HfCuSiAs (space group P4/nmm), (102) surface / r2SCAN meta-GGA / γ_surf 1.4 J/m^2
ZnInIO₆ (space group P4₂nm) / HSE06+D3 / magnetic moment per atom 0.0 μB per atom
BaLu₃Ir₄ (space group P4/mmm), (001) surface plane / r2SCAN meta-GGA / γ_surf 0.5 J/m^2
PrYMg₄ (space group P4/nmm) / r2SCAN meta-GGA / formation energy -0.1 eV/atom
Ir/Re/Ru(0001) surface (T = 150 °C, p = 100 Pa) / VASP (RPBE) / minimum exchange energy with the second layer 0.91 eV / Ea(OH + H) 0.60 eV / log10(time to clean [s]) 3.78
CsGaH2 (space group Pnma) / r2SCAN meta-GGA / magnetic moment per atom 0.0 μB per atom
GaRh₃Te₆ (space group P3̄1m) / r2SCAN meta-GGA / magnetic moment per atom 0.0 μB per atom
In3TaS4 (space group I-43m) / r2SCAN+rVV10 / formation energy -0.6 eV/atom
LuOs2AlC (space group Cmcm) / r2SCAN meta-GGA / volume per atom 15 Å^3/atom
yttrium orthoaluminate (YAlO₃) (space group R3̄c) / r2SCAN meta-GGA / weighted surface energy of the Wulff shape 1.51 J/m^2 / Wulff area ratio A_{hkl}/A_total for the dominant form 49 % / equilibrium morphology flatness 1.03 / particle elongation (Gibbs–Wulff construction) 1 / E_form (5 nm NP) -3.487 eV/atom
sodium hexachlorohafnate (Na₂HfCl₆) (space group C2/m) / r2SCAN+rVV10 / magnetic moment per atom 0.0 μB per atom
ordered Sr₀.₂Ca₀.₈O (space group I4/m) / r2SCAN+rVV10 / magnetic moment per atom 0.0 μB per atom
CsRbZnO₂ (space group Ima2) / r2SCAN meta-GGA / computed smallest direct gap 2.63 eV
Cs₃Cu₂I₅ (space group Pnma) / r2SCAN+rVV10 / EST (hole) 0.32 eV / hole polaron level above the VBM 0.72 eV
Na₂SnS₃ (space group C2/m) / r2SCAN+rVV10 / magnetic moment per atom 0.0 μB per atom
ZrNi2Cu2Al8 (space group Fmmm), interstitial H / r2SCAN meta-GGA / E_bind (single H interstitial) -0.63 eV / V(host + one H atom) − V(host) 2.3 Å3 / ΔM_tot of the cell on adding one H atom 0.00 Bohr magnetons
CsCl-type Mg₀.₅Hg₀.₅ / DFT (PBE) / formation energy -0.2 eV/atom [experimental value: formation enthalpy = -56.3 kJ/mol for MgHg (298 K, Knudsen effusion mass spectrometry)]
La₂BiI₂ (space group R3̄m) / rev-vdW-DF2 / volume per atom 40 Å^3/atom
ThTi2O6 (space group C2/m) / HSE06 hybrid DFT / computed smallest direct gap 4.94 eV
H/Si₂/H under a tensile strain of 3% at a hole density of 1.7×10¹³ cm⁻² / VASP (PBE, rigid bands) / Stark shift of the band gap -6 meV / VG -1.85 V / capacitance-equivalent thickness t_CET 1.70 nm
AgPaTe₃ (space group Cmcm) / the learned potential PET-MAD, at its own relaxed structure and not DFT's / volume V after geometry optimisation with a machine-learned force field 29.42 Å^3/atom / E_f (MLIP energies, MLIP-relaxed geometries) -0.809 eV/atom / ΔE_MLIP vs. competing phases (all phases MLIP-relaxed) 6 meV per atom
hafnium oxysulfate (HfO(SO₄)) (space group C2/c) / HSE06 hybrid DFT / computed smallest direct gap 5.68 eV
Ag on the Pd(100) seed (+2% strain, 1 ML/s deposition at 300 K) / VASP (PBE) / adatom diffusion barrier on a flat terrace 0.507 eV / step-down diffusion barrier 0.491 eV / log10 of the island density in cm⁻² 12.96 / exposed seed area fraction after 1 ML of deposition 17.6 % / fraction exchanged into the seed 0.0 %
CASN (CaAlSiN₃) (space group Cc) / PBEsol, at the ground state's structure / Ce(III) 5d level depth below EC (est.) 0.94 eV
HfO2: monoclinic HfO2 with 2 Al added, and 2 Hf and 1 O removed, structure 2529c3 / our DFT code (PBEsol) / E − E_start -0.68 eV
Si: the Si(001) surface with 1 Cl, 1 P, 1 Si and 2 H added, structure 59d593 / our DFT code (PBEsol) / E − E_start -3.70 eV
NpPt₂Si₂ (space group P4/nmm) / r2SCAN meta-GGA / formation energy -1.0 eV/atom
ordered TlI₀.₅Cl₀.₅ (space group P4/mmm) / HSE06 hybrid DFT / computed band gap 2.3 eV
CaPt (space group Pm3̄m), (211) surface plane / DFT (PBE) / work function φ 3.2 eV
Sr2Th8Co5Ni3 (space group Pmm2), no spin / r2SCAN+rVV10 / density 9.74 g/cm³ / atomisation energy per atom 5.43 eV/atom / electronic density of states at the Fermi level N(EF) 0.654 per eV per atom
GaAlO3 (space group R-3) / HSE06 hybrid DFT / computed smallest direct gap 6.18 eV [experimental value: GaAlO3 (alloy, R-3c): band gap = 6.45 eV (film, XPS energy-loss onset)]
ThN₂H₂ (space group P2₁/c), (110) surface plane / r2SCAN+rVV10 / γ_surf 0.8 J/m^2